3C-Ag was studied in EAM (force field), where its mean atomic volume equals 17.1 Å³ per atom. Experimentally, it has a volume of 17.05 Å³/atom (293 K, diffraction).
WC-type NbN (uniaxially strained by +1% along [0001]) was studied in MACE-MPA-0 (machine-learned potential), where its strain energy equals 2.200 meV per atom and its applied uniaxial stress (σ > 0 for tension) equals 6.453 GPa.
orthorhombic Hf2GeSiO8 in Cmm2, orthorhombic was studied in DFT-PBEsol, where its mean atomic volume equals 10.4 Å³ per atom.
Within DFT-PBEsol, cubic BaFeO3 in Pm-3m (-1% biaxial strain in the (001) plane) is found to have a ρ_calc of 6.879 g/cm^3, an average nearest-neighbor distance of 2.093 Å, a shortest center-to-vertex distance in the Fe coordination polyhedron of 1.926 Å, a longest Fe bond length in the first coordination shell of 1.962 Å and a strain perpendicular to the (001) plane of 0.858 %. Measurements on unstrained BaFeO3 (perovskite type) find a density of 6.303 g/cm³ (X-ray cell volume).